Formula	Symmetry	System	Method	Result	experiment
B6 Co21 Mn2	Fm-3m	(001) in-plane biaxial strain of -0.75%	GGA-PBEsol	ρ 8.734 g cm⁻³; nearest-neighbor distance averaged over all atoms 2.072 angstrom; smallest first-neighbour distance of manganese 2.309 angstrom; maximum distance from Mn to its first-shell neighbors 2.309 angstrom; εzz (z normal to the (001) plane) 0.673 %	-
A15 Cr3Pt	Pm-3n	at 5 GPa	r²SCAN	volume 12.2 A^3/atom	Cr3Pt (Pm-3n) at ambient pressure: volume = 13.03 Å³/atom (diffraction)